Calculated properties

With HSE06, we obtain for Zn3MoO6 in R3 (+2% equibiaxial strain in (0001), other strain components zero) a calculated E_gap of 3.35 eV.
Calculations on V2CGe in P63/mmc with SOGGA11 yield an electronic DOS in a window of about ±0.2 eV centered on the Fermi energy of 0.726 states/eV per atom.
With PBEsol, we obtain for CsBi2F7 in Cmmm (external pressure of 5 GPa) a wavenumber of the lowest-lying optical phonon at the Brillouin zone centre (negative if imaginary) of -103.4 cm-1, a mean electronic dielectric constant ε∞ of 3.019 and a zero-frequency electronic refractive index (directional average) of 1.738.
Calculations on Ta2Pb in I4/mmm with LDA yield a formation enthalpy of 0.28 eV/atom.
With GFN1-xTB (tight binding), we obtain for SiSn in P-6m2 (+1.6% biaxial strain in the (0001) plane) a strain energy Es of 3.748 meV per atom and an avg. in-plane stress (+ = tension) of 1.551 GPa.
Calculations on KInGe in P-6m2 with PBEsol+D3(BJ) yield a volume of 29.9 Å^3/atom.
Calculations on B19 TiPt in Pmma (under uniaxial strain of +1.5% in the [001] direction) with HSE06 (remark: without LO-TO splitting) yield a highest-frequency Γ mode without LO–TO splitting of 262 cm-1.
Calculations on ZrAg2In4 in P4/mmm with PBEsol yield an elastic tensor component C33 of 134.0 GPa, an elastic tensor component C44 of 43.69 GPa, a Hill-averaged Poisson ratio of 0.296, a polycrystalline P-wave velocity of 4.005 km s⁻¹, a transverse acoustic velocity vT in polycrystalline form of 2.155 km s⁻¹ and a ΘD (elastic) of 257.9 K.
Calculations on SrCdAsI in R-3m (+2% equibiaxial strain in (0001), other strain components zero) with HSE06+D3(BJ) yield a calculated minimum vertical band gap of 1.367 eV, a strain energy Es of 6.663 meV per atom and an avg. in-plane stress (+ = tension) of 1.649 GPa.
With r2SCAN-L, we obtain for BaAsH in R3m a calculated minimum vertical band gap of 1.335 eV.
With MACE-MPA-0+D3(BJ) (machine-learned potential), we obtain for Na2Ga2OSe3 in C2 a wavenumber of the lowest-lying optical phonon at the Brillouin zone centre (negative if imaginary) of 66.15 cm-1.
Calculations on SrPt3In2 in P6/mmm with PET-MAD-S 1.6 (machine-learned potential) yield a formation enthalpy of -0.73 eV/atom.
With BEEF-vdW, we obtain for YRuSi in P4/nmm a volume of 19.3 Å^3/atom.
Calculations on MnP-type NiSi (uniaxial ε_[001] = -3%, ε⊥ = 0) with PBEsol yield an electronic DOS in a window of about ±0.2 eV centered on the Fermi energy of 0.230 states/eV per atom, a strain energy Es of 8.673 meV per atom and a uniaxial stress σ (positive in tension) of -8.115 GPa.
Calculations on La3CuSnSe7 in P63 with HSE06 yield a calculated E_gap of 2.27 eV.
With SevenNet-l3i5 (machine-learned potential), we obtain for In7N2P5 in R3m a bulk elastic modulus of 62 GPa.
With r²SCAN, we obtain for KCuH2 in C2/m (under uniaxial strain of +3% in the [001] direction) (remark: without LO-TO splitting) a highest-frequency Γ mode without LO–TO splitting of 1381 cm-1.
Calculations on Cs2MoO2S2 in C2/c (-3.6% biaxial strain in the (001) plane) with B1WC yield a calculated E_gap of 3.22 eV.
Calculations on Ca2CuSi in Fm-3m with PET-OMAD-S (machine-learned potential) yield a Voigt–Reuss–Hill shear modulus of 22.09 GPa, a Hill-averaged Young's modulus of 57.60 GPa, an elastic tensor component C11 of 58.94 GPa, an elastic tensor component C12 of 44.00 GPa, an elastic tensor component C44 of 43.85 GPa and a Hill-averaged Poisson ratio of 0.304.
With PBEsol, we obtain for In2SnGeTe4 in P2/m a volume of 28.8 Å^3/atom.
Calculations on InGaAsBi in I2_12_12_1 with PBEsol yield a bulk elastic modulus of 48 GPa.
With PBEsol, we obtain for K3NaTe2 in P-4m2 a Voigt–Reuss–Hill shear modulus of 6.46 GPa, a Hill-averaged Young's modulus of 17.00 GPa, an elastic tensor component C11 of 24.18 GPa, an elastic tensor component C12 of 11.83 GPa and an elastic tensor component C13 of 10.06 GPa.
With DD-RSH-CAM, we obtain for Y2ZnGeO6 in R-3 a calculated E_gap of 7.14 eV.
Calculations on InGa5Te3Se3 in Cm (-1% uniaxial strain along [010]) with rVV10 (remark: without LO-TO splitting) yield a highest-frequency Γ mode without LO–TO splitting of 269 cm-1.
With PBEsol, we obtain for Mg3Pt6Co2Ni in C2/m a magnetic moment per atom of 0.41 μ_B/atom.
With PET-OMat-S (machine-learned potential), we obtain for BaAgAsO4 in Cmcm a volume of 17.6 Å^3/atom.
Calculations on Cu2Bi2O2SSe in P4mm (under uniaxial strain of -1.2% in the [001] direction) with PBEsol+D3(BJ) yield a calculated minimum vertical band gap of 0.692 eV. Measurements on unstrained BiCuOS0.5Se0.5 (alloy, P4/nmm) find a band gap of 0.89 eV (infrared diffuse reflectance).
With PET-OMat-S (machine-learned potential), we obtain for ordered Sn0.25Si0.25Ge0.5 in Pmn2_1 a formation enthalpy of 0.07 eV/atom.
With LDA, we obtain for Co4Al3Ge in Pmmm a calculated E_gap of 0.00 eV.
Calculations on Sr2CdI6 in C2/m with rVV10 (remark: without LO-TO splitting) yield a highest-frequency Γ mode without LO–TO splitting of 147 cm-1.
Calculations on WNi2Ag in P4/mmm with r2SCAN+rVV10 yield a volume of 13.3 Å^3/atom.
Calculations on CsKAuSb in P2_1/m with r²SCAN yield an average distance from Au to its 2 nearest neighbors of 2.657 Å.